DFT results

According to r2SCAN+rVV10, SrPbBrCl₃ (space group Pmm2, orthorhombic) has a conduction-band effective mass of 0.42 m_e.
At the DFT-PBEsol level, HfNb₃CN₃ (space group Pm-3m, cubic) shows an isotropic Poisson ratio (VRH) of 0.274, a longitudinal wave speed c_L in a polycrystal of 7.480 km/s, a polycrystalline transverse sound velocity of 4.176 km/s and a Debye temperature (elastic) of 625.6 K.
According to DFT-HSE06, Rb2NaRhI4Br2 (space group C2/m) (at 2 GPa) has a calculated E_g^dir of 2.230 eV.
At the DFT-HSE06 level, Ir₂RhAl₃ (space group Cmmm, orthorhombic) (-1% biaxial strain parallel to (001)) (remark: doubtful: the average over energy may be far from the value at the Fermi level itself, and can even change the other way) shows a near-Fermi-level density of states (DOS, window half-width ≈ 0.2 eV) of 0.146 states/eV per atom.
At the AK13 level, FrBrCl (space group C2/m, monoclinic) (at 2 gigapascals) shows a calculated E_g^dir of 2.638 eV.
At the DFT-r2SCAN level, InBi (space group F-43m, cubic) shows a ρ of 6.973 g/cm³, an average distance from each atom to its closest neighbor of 2.926 Å, a cell parameter a of 6.757 Å and an avg. distance from Bi to its 4 NNs of 2.926 Å.
According to DFT-HSE06, SrCu₂Ge (space group R-3m, rhombohedral) (at the lattice parameters of SrCu₂Sn) has a calculated band gap of 0.00 eV.
At the OFR2 level, SrRuZnH₆ (space group R3m, rhombohedral) shows a conduction-band effective mass of 0.87 m_e.
According to DFT-PBEsol, Al2PSb (space group R3m) (at 1 GPa) has a volume per atom of 24.2 Å³/atom.
At the MS2 level, Rh₂AuAl (space group P4/mmm, tetragonal) (remark: doubtful: it includes the strain energy of another functional's geometry) shows a heat of formation of -0.39 eV atom⁻¹.
Measurements on LiZnAs (F-43m) find a band gap of 1.51 eV (300 K, optical absorption edge). At the WC level, LiZnAs (space group P6₃/mmc, hexagonal) shows a calculated band gap of 0.61 eV.
According to SOGGA, CdHg₄Se₃Te₂ (space group Imm2, orthorhombic) (-0.8% biaxial strain parallel to (001)) has a lowest q = 0 optical phonon frequency ν_opt (minus sign if imaginary) of 14.83 cm⁻¹.